DFT results

Q: What does r2SCAN+rVV10 give for MoSn$_2$S$_2$Se$_4$ [P3m1] (pressurized to 4.5 GPa)?
A: The unit-cell edge length a is 3.584 Å, the cell length c is 17.12 Å, the crystallographic density D$_x$ is 6.220 g/cm3, the mean NN distance is 2.574 Å, the shortest Sn nearest-neighbour distance is 2.546 Å and the longest Sn–neighbour distance in the first coordination sphere is 2.637 Å.

Task: estimate the DFT (PBEsol) result for Ba$_3$Y$_4$O$_9$ [R3] ((0001) plane strained biaxially by +2.4%).
Answer: calculated E$_g$ (direct) 3.272 eV
In the lab, unstrained Ba3Y4O9 (R3) shows a band gap of 5.59 eV (powder, diffuse reflectance).

Task: estimate the r2SCAN+rVV10 result for Cs$_2$CoSeSF [Cm] (under uniaxial strain of -1% in the [11$\bar{2}$0] direction).
Answer: strain-induced change in total energy 0.549 meV/atom and axial stress under uniaxial loading (tensile positive) -0.784 GPa

Q: What does SCAN+rVV10 give for PtMoSe$_4$ [C2/m] (remark: doubtful: it includes the strain energy of another functional's geometry)?
A: The enthalpy of formation is -0.28 eV atom⁻¹.

Q: What does vdW-DF-cx give for LaFeIrGa2 [I-4m2] (on the lattice of LaFeIrSi2)?
A: The calculated VBM–CBM gap is 0.00 eV.

Q: What does MACE-MPA-0 (machine-learned potential) give for Ti$_4$RuNiAl$_6$ [Imm2]?
A: The enthalpy of formation is -0.46 eV atom⁻¹.

Task: estimate the r2SCAN meta-GGA result for Pb$_4$Sn$_3$S$_7$ [Imm2] (under uniaxial strain of -4.5% in the [100] direction).
Answer: V/N 25.3 Å³ per atom

Task: estimate the SG4 result for Ga$_3$BP$_2$Sb$_2$ [Cm] (remark: doubtful: it includes the strain energy of another functional's geometry).
Answer: enthalpy of formation -0.03 eV atom⁻¹

Q: What does DFT (PBEsol) give for In3Al2As2Sb3 [Cm] (-1% biaxial strain in the (001) plane)?
A: The V/N is 29.3 Å³ per atom.

Task: estimate the DFT-LDA result for TaNbSSe$_3$ [P$\bar{3}$m1] (pressurized to 8 GPa).
Answer: DOS within ~0.4 eV of E$_F$ 0.675 states/eV per atom

Q: What does WC give for NaLi$_2$LaBi$_2$ [P$\bar{3}$m1] (remark: doubtful: the gap is so narrow that the bands may be inverted)?
A: The conduction-band effective mass is 0.37 mₑ.

Task: estimate the DD-r2SCANH result for MgAl$_2$GeN$_4$ [I$\bar{4}$2m].
Answer: calculated VBM–CBM gap 5.51 eV

Q: What does PET-MAD-S 1.6+D3(BJ) (machine-learned potential) give for Cd$_2$Al$_2$Se$_3$Te$_2$ [P$\bar{3}$m1] ((0001) plane strained biaxially by +1.5%)?
A: The V/N is 27.5 Å³ per atom.

Q: What does HSE06 hybrid DFT give for Al5GaNP3As2 [Pm]?
A: The V/N is 19.2 Å³ per atom.

Task: estimate the HSE06 hybrid DFT result for Ca$_2$Lu$_2$O$_5$ [P4/mmm].
Answer: calculated E$_g$ (direct) 3.329 eV and directionally averaged hole effective mass (harmonic mean) 1.323 mₑ

Task: estimate the mBEEF result for Mg4Sn3GeAs8 [P1].
Answer: calculated E$_g$ (direct) 1.126 eV

Q: What does rVV10 give for TaTe2 [Fmm2]?
A: The V/N is 28.5 Å³ per atom.
When TaTe2 (C2/m) is measured, the volume is 26.32 Å³/atom (diffraction).

Task: estimate the PET-OMat-S (machine-learned potential) result for MnAl (manganese aluminum) [P4/mmm] (under uniaxial strain of -1.5% in the [110] direction).
Answer: strain-induced change in total energy 1.476 meV/atom and axial stress under uniaxial loading (tensile positive) -2.376 GPa

Task: estimate the r2SCAN+rVV10 result for VMo$_2$TaSe$_8$ [P3m1].
Answer: net spin moment 0.14 μB/atom

Task: estimate the r2SCAN meta-GGA result for CdHg$_3$Zn$_3$Te$_7$ [R3m] ((0001) plane strained biaxially by -2.4%).
Answer: V/N 31.4 Å³ per atom

Task: estimate the DD-RSH-CAM result for SnHgZn2Te2Se2 [P1].
Answer: calculated E$_g$ (direct) 1.974 eV

Task: estimate the LC-ωPBE result for Ga$_2$O$_3$ (gallium(III) oxide) [P6$_3$/mmc].
Answer: calculated VBM–CBM gap 9.62 eV
Experimentally, Ga2O3 (monoclinic, C2/m) has a band gap of 4.9 eV.

Q: What does r2SCAN+D3(BJ) give for CuOF [C2/m]?
A: The crystallographic density D$_x$ is 4.666 g/cm3 and the cell angle beta (conventional cell) is 103.1 °.

Q: What does r2SCAN meta-GGA give for WAu$_5$Pd$_2$ [Fmmm]?
A: The DOS within ~0.2 eV of E$_F$ is 0.618 states/eV per atom.